First-principles data

B19 WIr(001) surface, 14.4 Å film by PBEsol → surface energy 2.86 J/m²
Li2VGeO5 in No. 129, tin replacing germanium (Sn_Ge), 1 in 4 by r²SCAN+rVV10 → net spin moment of the cell 4 μB, largest spin moment on one atom 0.774 μB
CsRb2YI6 in No. 146, neutral cesium-on-rubidium antisite (CsRb) (site 2 of 2), 30-atom cell, from the pure elements by TPSS (remark: doubtful: it includes the strain energy of another functional's geometry) → defect formation energy -0.11 eV
chalcopyrite AgInTe2, rhenium replacing silver (ReAg), 1 in 10 by r²SCAN+D3(BJ) (remark: doubtful: the moment doesn't fit the electron count, so bands are partly filled on this k-mesh) → net spin moment of the cell 1.75 μB, largest spin moment on one atom 0.881 μB
Zr3Pt2AuAl3(10-10) surface in No. 189, 11.8 Å film by SOGGA → work function 3.71 eV
CsFeF4 in No. 57 by PBEsol+DMFT (remark: not the ground state) → largest lasting moment of a d shell in the paramagnet 4.802 μB, largest instantaneous moment of a d shell 4.820 μB
ReAl12(001) surface in No. 204, 3.7 Å film by HSE12s → work function 4.20 eV
TaSi7C8 in No. 160, nitrogen replacing carbon (NC) (site 7 of 8), 3.12% N by BEEF-vdW → density of states within about 0.4 eV of the Fermi level 0.126 states/eV per atom
NpO2 in Fm-3m, (110) surface, 7.5 Å film by PBEsol → surface energy 1.29 J/m²
ordered Pb2SnSe1.5Te1.5 in No. 1, neutral tellurium-on-selenium antisite (TeSe) (site 2 of 3), 24-atom cell by HSE06 → calculated widest gap near the Fermi level 0.418 eV, calculated gap between filled and empty levels 0.418 eV
AgAlS2(010) surface in No. 33, 11.8 Å film by HSE06 → calculated smallest direct gap 3.261 eV [measured: bulk AgAlS2 (chalcopyrite, I-42d): band gap = 3.13 eV]
MnIr4 in I4/m, (110) surface, 8.5 Å film by r2SCAN (remark: not the ground state) → net moment 0.80 μB per atom
La2ScZrAs4 in No. 10, neutral lanthanum vacancy (VLa) (site 1 of 2), 32-atom cell, from the pure elements by r²SCAN+SOC (remark: doubtful: it includes the strain energy of another functional's geometry) → defect formation energy 4.46 eV
wadsleyite (Mg2SiO4) in No. 74, gallium replacing silicon (GaSi), 1 in 4 by PBEsol → net spin moment of the cell 1 μB, largest spin moment on one atom 0.319 μB
Zr2CoNiSb2(110) surface in No. 122, 8.5 Å film by PBEsol → surface energy 1.52 J/m²
IrCu in No. 70 by r2SCAN → density of states within about 0.4 eV of the Fermi level 0.880 states/eV per atom, shear modulus (Hill average) 91.72 GPa, Young's modulus (Hill average) 246.4 GPa, Poisson's ratio (Hill average) 0.343, longitudinal speed of sound in a polycrystal 4.846 km/s, transverse speed of sound in a polycrystal 2.368 km/s
MnPt2Zn8(010) surface in No. 71, 10.5 Å film by r2SCAN (remark: not the ground state) → density of states within about 0.2 eV of the Fermi level 0.333 states/eV per atom, largest spin moment on one atom 4.109 μB
Fe2Ga3(0001) surface in No. 164, 9.8 Å film by r2SCAN → work function 4.74 eV
1T-PdSe2(11-20) surface, 3.8 Å film by HSE06 → work function 4.49 eV [measured: PdSe2 (puckered pentagonal layered, Pbca): work function = 4.88 eV (film, 20 layers, Kelvin probe force microscopy)]
HfZr6N7 in No. 12, neutral nitrogen vacancy (VN) (site 4 of 4), 28-atom cell by r2SCAN → mean outward shift of the defect site's first shell of neighbours 0.043 Å, largest shift of a host atom 0.061 Å
GeSSe, arsenic replacing selenium (AsSe) in a sheet, 5.56% As by r2SCAN (remark: doubtful) → work function 3.93 eV
Au7Ag6 in R-3m by r²SCAN+rVV10 → density of states within about 0.4 eV of the Fermi level 0.245 states/eV per atom
W4Mo5 in I4/mmm, Re substituting for W, 1 in 12 by v2-sregTM → density of states within about 0.4 eV of the Fermi level 0.599 states/eV per atom
Sc3Rh2In3 in No. 189, iridium replacing rhodium (IrRh), 1 in 6 by rev-vdW-DF2 (remark: doubtful: it includes the strain energy of another functional's geometry) → substitution energy -0.01 eV